Simulation summary

With r²SCAN + spin-orbit coupling, we obtain for electrons in the conduction band of tetragonal PtTiO4 (space group I4_1md) (remark: The undoped crystal's own electrons and holes change the coefficient by 10 μV/K or more up to 10¹⁸ per cm³ at 900 K, and the second set's often at heavier doping and lower temperature too. Those values hang on the gap, and on giving electrons and holes the same relaxation time. r2SCAN usually makes a gap too narrow. HSE06 gives these bands a gap of 2.34 eV) a Seebeck coefficient (1e+18 cm⁻³ doping, 300 K) of -560 μV K⁻¹, a Seebeck coefficient (1e+19 cm⁻³ doping, 300 K) of -363 μV K⁻¹, a Seebeck coefficient (1e+20 cm⁻³ doping, 300 K) of -179 μV K⁻¹ and a Seebeck coefficient (1e+21 cm⁻³ doping, 300 K) of -50 μV K⁻¹.
With r²SCAN+U, we obtain for Ba2AgNi3F12 (space group C2/m) (remark: has imaginary modes; without LO-TO splitting) a highest phonon wavenumber at q = 0 (without LO–TO splitting) of 535 cm-1.
With r²SCAN+rVV10, we obtain for chalcopyrite CuGaTe2 (space group I-42d) (at 600 K) a wavenumber below which vibrational modes carry 50% of the heat current of 33 cm-1 and a wavenumber below which vibrational modes carry 90% of the heat current of 76 cm-1.
With HSE06 + spin-orbit coupling, we obtain for orthorhombic Cu3PSe2S2 (space group Pmn2_1) an electrical conductivity per relaxation time σ/τ of the undoped material at 900 K of 0.00064 ×10¹⁸ per Ω m s.
With r²SCAN + spin-orbit coupling, we obtain for valence-band holes in monoclinic YHfF7 (space group P2_1) (remark: The holes are so heavy that they may hop rather than move in bands, which the calculation assumes) a peak relaxation-time-normalized power factor at 300 K of 3.3 ×10¹⁰ W/(m K² s), a peak relaxation-time-normalized power factor at 600 K of 3.1 ×10¹⁰ W/(m K² s) and a peak relaxation-time-normalized power factor at 900 K of 3.5 ×10¹⁰ W/(m K² s).
With r2SCAN, we obtain for tetragonal Ga2SiSe (space group I-42d) an upper limit of the phonon spectrum of 417 cm-1, a zone-center wavenumber νLO of the highest longitudinal mode of 417 cm-1, an average phonon wavenumber of 198 cm-1, a Debye temp. (from avg. phonon frequency) of 380 K, a largest gap in the vibrational density of states (VDOS) of 108 cm-1 and a zero-point energy of 36.8 meV atom⁻¹.
With r2SCAN, we obtain for Na4Ga3Ge3O12Cl (space group P-43n) (at 300 K) a κ_lat of 4.1 W/m·K, a phonon thermal conductivity of the isotopically pure crystal of 4.1 W/m·K, a lattice thermal conductivity at a crystallite size of 100 nm of 2.4 W/m·K, a lattice thermal diffusivity αL of 2.1 mm²/s, a volumetric heat capacity at constant volume of 1.92 MJ/(m³ K) and an anharmonic phonon line width in % of frequency (heat-capacity-weighted average) of 2.3.
Calculations on electrons in the conduction band of monoclinic Ca3HfZr2N6 (space group C2/m) with HSE06 + spin-orbit coupling yield a peak relaxation-time-normalized power factor at 300 K of 10 ×10¹⁰ W/(m K² s), a peak relaxation-time-normalized power factor at 600 K of 28 ×10¹⁰ W/(m K² s) and a peak relaxation-time-normalized power factor at 900 K of 51 ×10¹⁰ W/(m K² s).
With r2SCAN, we obtain for tetragonal Sr3Sc2O6 (space group I4/mmm) a wavenumber of the most intense infrared band of 314 cm-1, an integrated intensity of the strongest infrared absorption band of 2738 km/mol, an IR intensity summed over all modes of 9042 km/mol and a highest polar longitudinal optical phonon frequency of 732 cm-1.
With r2SCAN, we obtain for antifluorite Mg2Ge (space group Fm-3m) a volume of 21.5 A^3/atom.
With r²SCAN+rVV10 and r²SCAN, we obtain for orthorhombic SrCaMgAsP (space group Cmc2_1) a wavenumber of the most intense infrared band of 342 cm-1, an integrated intensity of the strongest infrared absorption band of 369 km/mol, an IR intensity summed over all modes of 2103 km/mol and a highest polar longitudinal optical phonon frequency of 376 cm-1.
Calculations on orthorhombic Ca3Ga2P4 (space group Pnnm) with r2SCAN yield an isochoric specific heat capacity (298 K) of 0.533 J/(g K).
Calculations on electrons in the conduction band of triclinic Ba(AsF6)2 (space group P1) with r²SCAN + spin-orbit coupling yield a Seebeck coefficient (1e+18 cm⁻³ doping, 600 K) of -578 μV K⁻¹, a Seebeck coefficient (1e+19 cm⁻³ doping, 600 K) of -381 μV K⁻¹, a Seebeck coefficient (1e+20 cm⁻³ doping, 600 K) of -192 μV K⁻¹ and a Seebeck coefficient (1e+21 cm⁻³ doping, 600 K) of -50 μV K⁻¹.
With r2SCAN, we obtain for monoclinic Pt6Si5 (space group P2_1/m) a per-axis rms displacement of Pt atoms from equilibrium at 298 K of 0.074 Å and a per-axis rms displacement of Si atoms from equilibrium at 298 K of 0.081 Å.
With r2SCAN, we obtain for half-Heusler YPdSb (space group F-43m) (calculated at 300 K) a κ_lat of 7.1 W/m·K, a phonon thermal conductivity of the isotopically pure crystal of 7.3 W/m·K, a lattice thermal conductivity at a crystallite size of 100 nm of 4.8 W/m·K, a lattice thermal diffusivity αL of 4.2 mm²/s, a volumetric heat capacity at constant volume of 1.69 MJ/(m³ K) and an anharmonic phonon line width in % of frequency (heat-capacity-weighted average) of 0.64. Experiment gives YPdSb (F-43m) a thermal conductivity of 2.4 W/(m K) (300 K, lattice part).
Calculations on ErAu3 (space group Pmmn) with r2SCAN yield a high-energy cut-off of the phonon spectrum of 17 meV.